Calculated properties

HSE06 gives melilite-type Sr2CdGe2OS6 (on the r2SCAN structure) a calculated least direct gap of 3.65 eV. Experiment gives Sr2CdGe2OS6 (P-421m) a band gap of 3.62 eV (optical).